Simulation summary

When vanadium on the Mn site in rhombohedral Mn2Al5 (space group R-3m, No. 166) (1 in 8) is calculated with BLYP (remark: doubtful), the total spin moment per cell is 1.056 μB. When a F_i^0 center in triclinic AlSeO4F (space group P-1, No. 2) (28-atom cell, from the pure elements) is calculated with r²SCAN+D3(BJ)-ATM, the formation energy is 1.1 eV. We ran PBEsol on tetragonal EuGa2Al2 (space group I4/mmm, No. 139) and found that its lattice parameter a is 4.221 Å, its c is 10.90 Å, its volumetric mass density is 5.904 g/cc, its average nearest-neighbor distance is 2.662 Å and its shortest interatomic distance is 2.453 Å. Experiment gives it a = 4.33, c = 10.925 Å (tetragonal ordered BaAl4-type, Al on 4d and Ga on 4e, 90 K, single crystal X-ray diffraction). When tetragonal SnPb (space group I-4m2, No. 119) is calculated with MS2, the cell volume per atom is 29 A^3/atom.